Simulation summary

* low-pressure magnesium boron nitride: DFT-r2SCAN ρ 2.411 g/cm³, average nearest-neighbour interatomic distance 1.739 Å, unit-cell parameter a 3.535 Å, lattice constant c 16.00 Å, min. NN distance for Mg 2.038 Å; vs lab value: density = 2.4 g/cm³ (hexagonal, Mg3BN3(I), low-pressure phase, calculated from lattice parameters), a = 3.545, c = 16.035 Å (diffraction)